Computed values

chalcopyrite silver indium diselenide [I4̄2d, No. 122] by HSE03 => theoretical direct gap E_g,dir 0.794 eV; vs experiment: band gap 1.2 eV (powder, optical band gap)
BaSn₂Te₃ [P3̄m1, No. 164] by AM05 => theoretical direct gap E_g,dir 0.778 eV
KAgTl₂O₂ [Cm, No. 8], lattice parameters set to KNaTl₂O₂ values by EV93 => theoretical direct gap E_g,dir 1.278 eV
Ge3Si11 [R3m], +2.4% uniaxial strain along [1-100], other dimensions held by HSE => theoretical direct gap E_g,dir 1.650 eV, ΔE vs. the undeformed cell 6.832 meV per atom, axial stress under uniaxial loading (tensile positive) 4.347 GPa
KInCl3 [R3], -0.5% biaxial strain in the (0001) plane by HSEsol => theoretical direct gap E_g,dir 3.306 eV
HgZnSSe [P3m1, No. 156], +2% (0001) biaxial strain by ωB97X => theoretical direct gap E_g,dir 5.012 eV
lanthanum orthotantalate [Cmc2₁, No. 36], -1.2% (010) biaxial strain by HSE => theoretical direct gap E_g,dir 5.120 eV
Ca₂Ga₄SO₇ [R3m, No. 160] by evGW0@r2SCAN => theoretical direct gap E_g,dir 4.148 eV
CaBi₂S₄ [R3̄m, No. 166] by DFT-LDA => theoretical direct gap E_g,dir 0.892 eV
Li₆AsSb [P6̄m2, No. 187] by HSEsol => theoretical direct gap E_g,dir 2.141 eV
CsAg₂RhF₆ [R3̄, No. 148], uniaxial [112̄0] strain of -0.8% by GGA-PBEsol => theoretical direct gap E_g,dir 1.613 eV
BSi₂As [I4̄2d, No. 122], -0.75% (001) biaxial strain by HSE => theoretical direct gap E_g,dir 0.620 eV, ΔE vs. the undeformed cell 1.376 meV per atom, average of the two in-plane principal stresses (tension taken as positive) -1.838 GPa